Calculated properties

optB88-vdW run on hexagonal close-packed Re, at p = 5 GPa finished: DOS near EF (about ±0.2 eV) = 0.811 states/eV per atom, polarization-averaged intraband plasma energy = 7.723 eV, free-carrier plasma energy in the ab plane = 7.104 eV, Drude plasma energy ħω_p along the c axis = 8.833 eV, direction-averaged ρλ = 5.771 10⁻¹⁶ Ω m², basal-plane resistivity scaling figure of merit (ρ0λ) = 6.783 10⁻¹⁶ Ω m²
MACE-MPA-0 (machine-learned potential) run on GaBAsSb (R3m), +2.4% (0001) biaxial strain finished: atomic volume = 21.7 Å3/atom
GW (G0W0@PBEsol) run on ordered Sc0.5Al0.5N (P4/mmm) finished: calculated smallest direct gap = 1.837 eV
Stillinger-Weber (force field) run on wurtzite ZnS (P63mc), +2.25% equibiaxial strain in (0001), other strain components zero finished: energy relative to the unstrained structure = 9.393 meV per atom, average in-plane normal stress (+ tensile, − compressive) = 3.327 GPa
AM05 run on MoP (P-6m2), +0.8% uniaxial strain along [0001] finished: DOS near EF (about ±0.2 eV) = 0.373 states/eV per atom, mean Fermi speed = 6.440 10⁵ m/s, polarization-averaged intraband plasma energy = 5.626 eV, free-carrier plasma energy in the ab plane = 5.304 eV, Drude plasma energy ħω_p along the c axis = 6.220 eV, direction-averaged ρλ = 10.95 10⁻¹⁶ Ω m²
r2SCAN+D3(BJ) run on ordered In0.5Al0.5N (P3m1) finished: calculated bandgap = 1.35 eV; vs experimental value: In0.5Al0.5N (alloy, wurtzite, P63mc): optical gap = 2.56 eV (film, sputtered on sapphire, degenerate n-type 10^20-10^21 cm-3, Burstein-Moss shifted)
DFT-r2SCAN run on cubic BAs (F-43m), -2.25% uniaxial strain along [110], other dimensions held finished: energy relative to the unstrained structure = 7.758 meV per atom, uniaxial normal stress (compression negative) = -8.142 GPa
DFT-PBEsol run on ordered AlP0.5Sb0.5 (P3m1) finished: atomic volume = 24.6 Å3/atom
DFT-PBEsol run on RuB2-type OsB2, +1.2% (010) biaxial strain finished: DOS near EF (about ±0.2 eV) = 0.214 states/eV per atom, polarization-averaged intraband plasma energy = 4.567 eV, direction-averaged ρλ = 14.71 10⁻¹⁶ Ω m², energy relative to the unstrained structure = 5.525 meV per atom, average in-plane normal stress (+ tensile, − compressive) = 7.846 GPa
PBE0@PBE run on BAsO4 (I-4), lattice fixed to that of BPO4 finished: calculated smallest direct gap = 7.426 eV
PBE0@PBE run on rock-salt MgO finished: calculated smallest direct gap = 7.199 eV; vs experimental value: band gap = 7.7 eV (direct, optical)
MACE-MPA-0 (machine-learned potential) run on ordered In0.5Ga0.5N (R3m), uniaxial [0001] strain of +3% finished: atomic volume = 14.1 Å3/atom
DFT-PBEsol run on Na2HCl (P4/mmm) finished: transverse sound velocity vt of the polycrystalline aggregate = 3.020 km/s, θD from the mean sound velocity = 371.2 K
DFT (LDA) run on alpha-Ti, -3.6% (0001) biaxial strain finished: DOS near EF (about ±0.2 eV) = 1.121 states/eV per atom, polarization-averaged intraband plasma energy = 3.726 eV, free-carrier plasma energy in the ab plane = 3.514 eV, Drude plasma energy ħω_p along the c axis = 4.118 eV, direction-averaged ρλ = 11.34 10⁻¹⁶ Ω m², basal-plane resistivity scaling figure of merit (ρ0λ) = 13.59 10⁻¹⁶ Ω m²; vs experimental value: unstrained Ti (P63/mmc): plasma energy = 2.52 eV (Drude fit by eye to infrared optical constants)
PET-OMat-S (machine-learned potential) run on Pd (Fm-3m), -2% biaxial strain in the (001) plane finished: energy relative to the unstrained structure = 3.399 meV per atom, average in-plane normal stress (+ tensile, − compressive) = -1.884 GPa
DFT-PBEsol run on BaCd3F8 (Pm-3m) finished: electron effective mass = 0.43 mₑ
DFT-PBEsol run on perovskite KMgF3 (Pm-3m), at 9 GPa (remark: doubtful) finished: hole effective mass mh* harmonically averaged over directions = 2.228 mₑ
DFT-PBEsol run on cubic CeO2, at p = 4 GPa finished: low-frequency dielectric constant = 26.4; vs experimental value: CeO2 (Fm-3m) at ambient pressure: static permittivity = 26 (bulk)
DFT-PBE run on 2H-SiC, at p = 1.5 GPa finished: calculated bandgap = 2.29 eV; vs experimental value: SiC (2H, P63mc) at ambient pressure: band gap = 3.3 eV (indirect)
HSE06@PBE run on B1 BeO finished: calculated smallest direct gap = 10.80 eV; vs experimental value: BeO (P63mc): band gap = 10.4 eV
vdW-DF-cx run on HfPtSi (F-43m) finished: atomic volume = 18.6 Å3/atom; vs experimental value: HfPtSi (Pnma): volume = 15.91 Å³/atom (diffraction)
DFT-r2SCAN run on ZrNb2C3 (P-3m1) finished: resistivity ρ at 300 K = 29.1 uOhm cm
DFT-PBE run on VZr2CN2 (I4mm), lattice fixed to that of HfZr2CN2 finished: DOS near EF (about ±0.2 eV) = 0.644 states/eV per atom, spin polarisation near the Fermi level = 57.60 %, maximum site-projected spin moment = 1.443 Bohr magnetons
DFT-r2SCAN run on GaAl2PN2 (Cm) finished: electron effective mass = 0.31 mₑ